First-principles data

When orthorhombic La7Co2In3 [#65] is calculated with r²SCAN, the volume is 29.9 Å³ per atom.

We ran r²SCAN on tin dissolved at low concentration in cubic Hf4BN3 [#221] and found that its heat of solution of Sn on B's site is 6.90 eV, its heat of solution of Sn on B's site at saturation is 7.60 eV and its change of volume by one atom of Sn on B's site is 19.5 Å³.

We ran r²SCAN on hexagonal RuRh [#187] and found that its density is 12.46 g/cm³, its energy above competing phases is 40 meV/atom, its cohesive energy is 5.84 eV/atom and its states at Fermi level is 1.05 per eV per atom.

When tetragonal Cu7In8SnS16 [#82] is calculated with r2SCANh, the theoretical band gap is 0.00 eV.

When cubic Ca2AlNbO6 [#225] is calculated with HSE, the theoretical least direct gap is 4.54 eV and the theoretical band gap with spin-orbit coupling is 4.50 eV.

We ran r²SCAN on a dilute C solute in Ti2PtN [Cmcm] and found that its heat of solution of C on N's site is -0.95 eV, its heat of solution of C on N's site at saturation is 0.32 eV and its change of volume by one atom of C on N's site is 1.8 Å³.

We ran the study of a defect (r2SCAN, along one configuration coordinate) on Rb on Ba's site in tetragonal BaO2 [I4/mmm] and found that its width of the defect's emission band at half its height, at 300 K is 0.81 eV and its defect's Huang-Rhys factor is 14.0.

We ran r²SCAN on tetragonal Ba3Ti2O7 [#139] (spin polarization neglected) and found that its formation energy is -3.33 eV per atom.

We ran r²SCAN on rhombohedral ordered Hf0.75Zr2.25O [#155] and found that its density is 8.30 g/cm³, its energy above competing phases is 4 meV/atom, its cohesive energy is 6.61 eV/atom and its states at Fermi level is 0.35 per eV per atom.

When interstitial O in HgZn3Te4 [Pmn21] is calculated with the study of a defect in DD-RSH-CAM (with r2SCAN+rVV10's lattice and size correction), the defect's acceptor level by DD-RSH-CAM, above the valence-band top is 1.33 eV and the defect's deepest level by DD-RSH-CAM, from the nearer band edge is 0.76 eV.

We ran r²SCAN on the (11-1) surface plane of monoclinic yttrium disulfide (YS2) [#12] and found that its surface energy is 0.53 J/m².

We ran r2SCAN+rVV10 on monoclinic Ti6ON5 [#12] and found that its bulk modulus is 283 GPa.

We ran r²SCAN on the (130) surface plane of monoclinic Y15FeO16(O2)8 [#8] and found that its surface energy is 1.07 J/m².

When cubic barium hexaboride (BaB6) [#221] is calculated with r²SCAN, the bulk modulus is 150 GPa.

We ran r2SCAN+rVV10 on Mg4TeSe2S [P-4m2] and found that its formation energy is -1.37 eV per atom.

When delafossite-type copper tantalum nitride is calculated with r2SCAN+rVV10, the magnetic moment is 0.00 μB per atom.

When orthorhombic BaAu5Sn2 [#71] is calculated with r²SCAN, the density is 11.99 g/cm³, the energy above competing phases is 25 meV/atom, the cohesive energy is 3.61 eV/atom and the states at Fermi level is 0.36 per eV per atom.

When monoclinic SrAlSiN3 [#9] is calculated with r2SCAN+rVV10, the shear modulus is 102 GPa and the Young's modulus is 255 GPa.

When orthorhombic Hg2CdTe3 [#36] is calculated with the study of doping limits (r2SCAN+rVV10, against HSE06's band edges), the p-type doping limit above the valence-band top is -0.38 eV and the n-type doping limit below the conduction-band bottom is -0.39 eV.

We ran r²SCAN on the (11-23) surface of Mg2Co3Si [R-3m] and found that its work function is 4.02 eV.

When MgTi5N6 [C2/m] is calculated with GGA-PBEsol, the volume is 9.3 Å³ per atom.

We ran HSE on tetragonal copper zinc silicon selenide (Cu2ZnSiSe4) [#82] and found that its theoretical band gap is 1.98 eV. As measured, Cu2ZnSiSe4 (wurtz-stannite, Pmn21) has a band gap of 2.2 eV (300 K, indirect).

We ran HSE on β-lutetium pyrosilicate and found that its theoretical least direct gap is 6.51 eV, its theoretical band gap with spin-orbit coupling is 6.51 eV, its density is 6.20 g/cm³ and its energy above competing phases is -19 meV/atom. In the lab, Lu2Si2O7 (C2/m) shows an optical gap of 7.15 eV (10 K, exciton peak in synchrotron VUV luminescence excitation) and a density of 6.23 g/cm³ (thortveitite type, monoclinic).

When Al2CS [P-4m2] is calculated with r²SCAN, the density is 2.68 g/cm³ and the cohesive energy is 5.11 eV/atom.

When monoclinic Sc2Ti2O7 [#12] is calculated with r2SCAN+rVV10, the density is 3.46 g/cm³, the energy above competing phases is 25 meV/atom and the cohesive energy is 7.06 eV/atom.

When Sr26MnO27 [Fm-3m] is calculated with r2SCAN0, the theoretical band gap is 5.26 eV.

We ran r²SCAN on trigonal YTiSbO6 [#163] and found that its formation energy is -2.84 eV per atom.

We ran the study of a defect (r2SCAN, against HSE06's band edges) on hydrogen in an interstitial position in monoclinic ordered In0.5GaAl0.5O3 [#15] and found that its defect's formation energy in mid-gap, under the growth that favours it is -0.43 eV.

We ran HSE on monazite-type praseodymium orthovanadate (remark: 4f levels left out) and found that its theoretical band gap is 5.10 eV. Experiment gives PrVO4 (I41/amd) a band gap of 3.06 eV (optical absorption).

We ran HSE06+D3 on triclinic SbO2(CH4N2)(CH5PO3N2)3(OH) [#1] and found that its theoretical band gap with spin-orbit coupling is 5.84 eV, its density is 2.20 g/cm³ and its energy above competing phases is 170 meV/atom.

When orthorhombic MgNiGa4 [#63] is calculated with r²SCAN, the magnetic moment is 0.00 μB per atom.

When monoclinic Tl2Hg3Te4 [#15] is calculated with r2SCAN+rVV10, the bulk modulus is 25 GPa.